{"formula": "tetragonal Cs2ScI5 (cesium scandium iodide)", "sg": "P4/mmm", "case": "+0.75% uniaxial strain parallel to [001]", "xc": "MS-PBEl", "calculated smallest direct gap [eV]": 2.500}
{"formula": "trigonal BaTaSbO6", "sg": "P312", "xc": "HLE17", "calculated smallest direct gap [eV]": 3.156}
{"formula": "monoclinic AuCl3 (gold chloride)", "sg": "P2_1/c", "case": "-0.5% uniaxial strain parallel to [100]", "xc": "HSE06+D3", "calculated smallest direct gap [eV]": 2.696, "energy relative to the unstrained cell [meV/atom]": 0.113, "uniaxial stress, positive in tension [GPa]": -0.030}
{"formula": "triclinic BiSb3P4Se4", "sg": "P1", "case": "fixed BiSb3P4S4 cell", "xc": "B3PW91", "calculated smallest direct gap [eV]": 1.607}
{"formula": "rutile SnO2", "xc": "evGW0@r²SCAN", "calculated smallest direct gap [eV]": 3.273, "expt.": "band gap = 3.7 eV (n-type)"}
{"formula": "orthorhombic Cu2TiSe2Te", "sg": "Imm2", "case": "ε_biax = +3% in the (001) plane, all other strains zero", "xc": "DFT (r2SCAN)", "calculated smallest direct gap [eV]": 0.703}
{"formula": "BaOsGeO6", "sg": "P312", "case": "+2.4% shear strain between [1-100] and [11-20]", "xc": "DFT (r2SCAN)", "calculated smallest direct gap [eV]": 0.287}
{"formula": "tetragonal Ga2Te5 (gallium telluride)", "sg": "I4/m", "case": "+1% uniaxial strain parallel to [100]", "xc": "evGW0@r²SCAN", "calculated smallest direct gap [eV]": 1.925, "expt.": "Ga2Te5 (I4/m): smallest direct gap = 1.36 eV (film, optical absorption corrected for scattering)"}
{"formula": "tetragonal HfSi5N8", "sg": "I-4", "case": "biaxially strained by +1% in the (001) plane", "xc": "GFN1-xTB (tight binding)", "calculated smallest direct gap [eV]": 2.107}
{"formula": "rhombohedral COSe", "sg": "R3m", "xc": "rVV10", "calculated smallest direct gap [eV]": 3.792}
{"formula": "La7YO12", "sg": "Pm", "case": "at 6 GPa", "xc": "PBE0-1/3", "calculated smallest direct gap [eV]": 5.447, "median energy of the optical transitions [eV]": 11.63}
{"formula": "monoclinic SrBaO4 (strontium barium oxide)", "sg": "C2/m", "xc": "DFT-LDA", "calculated smallest direct gap [eV]": 2.275}
{"formula": "monoclinic Hf2S3Se", "sg": "Cm", "xc": "vdW-DF-C09", "remark": "doubtful: it relaxed to a cell whose proportions differ from the given one's by over 8%", "calculated smallest direct gap [eV]": 0.443}
{"formula": "monoclinic C4S6", "sg": "P2_1/c", "case": "biaxially strained by -3% in the (010) plane", "xc": "rVV10", "calculated smallest direct gap [eV]": 1.577}
{"formula": "cinnabar-type HgSe", "xc": "PBE0@PBE", "calculated smallest direct gap [eV]": 2.040, "expt.": "HgSe (F-43m): band gap = 0.0 eV (zero-gap material)"}
{"formula": "monoclinic Sb4S3Te3", "sg": "Cm", "xc": "B3LYP", "calculated smallest direct gap [eV]": 1.183}
{"formula": "FeO4", "sg": "I-42m", "xc": "GW (G0W0 from HSE06)", "calculated smallest direct gap [eV]": 4.582}
{"formula": "orthorhombic POCl3", "sg": "Pmn2_1", "xc": "HSE06+D3", "calculated smallest direct gap [eV]": 6.497, "median energy of the optical transitions [eV]": 11.88}
{"formula": "LiBSe2", "sg": "I-42d", "case": "-0.5% uniaxial strain along [001]", "xc": "hybrid DFT (HSE06)", "calculated smallest direct gap [eV]": 2.816, "hole mass (harmonic mean over directions) [m_e]": 0.372, "median energy of the optical transitions [eV]": 7.153, "energy relative to the unstrained cell [meV/atom]": 0.065, "uniaxial stress, positive in tension [GPa]": -0.190}
{"formula": "Al4BPAs4", "sg": "Imm2", "xc": "DFT (PBEsol)", "calculated smallest direct gap [eV]": 0.524}
{"formula": "Ga2ScB3N6", "sg": "P-62m", "case": "on the lattice of Ga2AlB3N6", "xc": "SCAN", "calculated smallest direct gap [eV]": 1.337}
{"formula": "tetragonal MgZn2HgTe4 (magnesium zinc mercury telluride)", "sg": "I-4", "xc": "HSE12s", "calculated smallest direct gap [eV]": 1.780}
{"formula": "monoclinic K3BSb2", "sg": "C2/c", "case": "fixed K3BAs2 cell", "xc": "rSCAN", "calculated smallest direct gap [eV]": 1.594}
{"formula": "C6H8N10O10", "sg": "P-1", "case": "+0.5% biaxial strain in the (001) plane", "xc": "DD-PBE0", "calculated smallest direct gap [eV]": 5.115}
{"formula": "orthorhombic-I ZrO2", "case": "biaxially strained by -1.6% in the (001) plane", "xc": "r²SCANh", "calculated smallest direct gap [eV]": 5.299, "expt.": "unstrained ZrO2 (monoclinic, P21/c): smallest direct gap = 5.3 eV (electron energy loss spectroscopy)"}
{"formula": "cubic NS2", "sg": "Im-3", "xc": "HSE06+D3(BJ)", "calculated smallest direct gap [eV]": 1.006}
{"formula": "tetragonal Rb2O8IBr", "sg": "I-4m2", "case": "fixed Cs2O8IBr cell", "xc": "DFT (PBEsol)", "calculated smallest direct gap [eV]": 2.373}
{"formula": "rhombohedral BePb3S2Se2", "sg": "R3m", "xc": "DFT (r2SCAN)", "calculated smallest direct gap [eV]": 1.782}
{"formula": "rhombohedral Sc2CF2", "sg": "R-3m", "xc": "GW (G0W0 from r²SCAN)", "calculated smallest direct gap [eV]": 2.686}
{"formula": "triclinic C5H5BrNO4Re", "sg": "P-1", "case": "external pressure of 2 GPa", "xc": "HSE06+D3(BJ)", "calculated smallest direct gap [eV]": 4.165}
{"formula": "tetragonal Pb5GeSe3S3", "sg": "P4/mmm", "xc": "hybrid DFT (HSE06)", "calculated smallest direct gap [eV]": 0.689, "hole mass (harmonic mean over directions) [m_e]": 0.141}
{"formula": "cubic NaNbO3 (sodium niobium oxide)", "sg": "Pm-3m", "xc": "GW (G0W0 from PBE)", "calculated smallest direct gap [eV]": 3.651, "expt.": "NaNbO3 (Pbcm): smallest direct gap = 4.45 eV (295 K, spectroscopic ellipsometry)"}